First-principles data

HfS2Se2Ta (C2/m, No. 12), two-dimensional structure, 2 monolayers by HSE06+D3(BJ) => calculated energy band gap 0.0 eV
CrRhTi2 (P4/mmm, No. 123) by HSE06 => calculated energy band gap 0.0 eV
AsIrTe (010) surface (P21/c, No. 14), slab thickness = 12.3 Å by HSE06 => calculated energy band gap 0.5 eV
AuBa2Ca (11-20) surface (R3m, No. 160), slab thickness = 6.7 Å by r²SCAN+SOC => calculated energy band gap 0.0 eV
MoN3Y (Ama2, No. 40) by HSEsol => calculated energy band gap 2.0 eV
LaNa2S4Sb (P2/m, No. 10) by HSEsol => calculated energy band gap 1.8 eV
CrB-type ScSi (100) surface, slab thickness = 4.0 Å by HSE06 => calculated energy band gap 0.0 eV; vs experiment: bulk ScSi (Cmcm): band gap 0 eV (metallic, no gap)
Au5Cu4, slab cut parallel to the (001) plane, t ≈ 7 Å, outermost Au atoms replaced with Ag by LDA => calculated energy band gap 0.0 eV
Nb3B4 (Immm), (100) surface, 7.8 Å film by MS0 => calculated energy band gap 0.0 eV; vs experiment: bulk Nb3B4 (Immm): band gap 0 eV (metallic, no gap)
CuIn4Pd5 (110) surface (P4/mmm, No. 123), slab thickness = 6.8 Å by GGA-PBEsol => calculated energy band gap 0.0 eV
AlLaZn (Pnma, No. 62) by HISS => calculated energy band gap 0.0 eV
YIr2O6 (P-31m), (11-20) surface, 5.2 Å film by HSE06 (remark: not the ground state) => calculated energy band gap 0.8 eV
AsHfPTi (11-20) surface (P-3m1, No. 164), slab thickness = 7.2 Å by GGA-PBEsol => calculated energy band gap 0.0 eV
Pd2Si2Sr (100) surface (I4/mmm, No. 139), slab thickness = 4.3 Å by HSEsol => calculated energy band gap 0.0 eV
S3Sc2 (P-3m1, No. 164), two-dimensional structure, 2 monolayers by GW (G0W0 from r²SCAN) => calculated energy band gap 3.5 eV; vs experiment: bulk S3Sc2 (Fddd): band gap 2.8 eV
InTi5 (010) surface (Cmmm, No. 65), slab thickness = 12.5 Å by GGA-PBEsol => calculated energy band gap 0.0 eV
InSe (R-3m) by HSE06+D3 => calculated energy band gap 1.2 eV; vs experiment: InSe (phase not stated): band gap 1.2 eV (approximate)
Mg2Zn3S4Te (R3m), (11-20) surface, 5.9 Å film by GGA-PBEsol => calculated energy band gap 2.4 eV
Al4As2GaSb3 (Cm, No. 8) by OFR2 => calculated energy band gap 1.0 eV
MgGeN2 (I-42d) by LDA => calculated energy band gap 3.0 eV; vs experiment: MgGeN2 (Pna21): band gap 4.28 eV (film, optical transmittance)
B6Ba (311) surface (Pm-3m, No. 221), slab thickness = 6.4 Å by HSE06 => calculated energy band gap 0.0 eV
HfO2 (100) surface (Pmn21, No. 31), slab thickness = 8.5 Å by HSE12s => calculated energy band gap 4.6 eV; vs experiment: bulk HfO2 (phase not stated): band gap 5.8 eV (approximate)
AsBi2La4N2 (010) surface (C2/m, No. 12), slab thickness = 8.3 Å by HSE06 => calculated energy band gap 0.4 eV
ZnAlAsSe (R3m), (11-20) surface, 4.0 Å film by TASK => calculated energy band gap 3.7 eV
TlGaSe2 (I4/mcm) by r²SCAN => calculated energy band gap 0.8 eV; vs experiment: TlGaSe2 (monoclinic, C2/c): band gap 1.95 eV (indirect)
CoNb (10-10) surface (P63/mmc, No. 194), slab thickness = 12.9 Å by r²SCAN => calculated energy band gap 0.0 eV
Zr2TaSe2S3Te (Cm) by vdW-DF3-opt1 => calculated energy band gap 0.0 eV
Sc4Se3Si (100) surface (I4/mmm, No. 139), slab thickness = 13.5 Å by HSE06 => calculated energy band gap 0.0 eV
As2Rh2Sr (001) surface (P21/c, No. 14), slab thickness = 16.7 Å by N12 => calculated energy band gap 0.0 eV
La2PdSn4 (Pm, No. 6) by r²SCAN => calculated energy band gap 0.0 eV
Ba2SeTe (100) surface (Pmmn, No. 59), slab thickness = 11.9 Å by HSE06 => calculated energy band gap 2.2 eV
Mg3Sn5O8 (Cmm2), sheet, 1 layer by HSE06+D3 => calculated energy band gap 2.9 eV